How well do first-principles methods describe C8H5F (P21)?

Volume: calculated: r²SCAN+rVV10 10.19 Å³/atom | expt.: 10.96 Å³/atom (90 K, diffraction)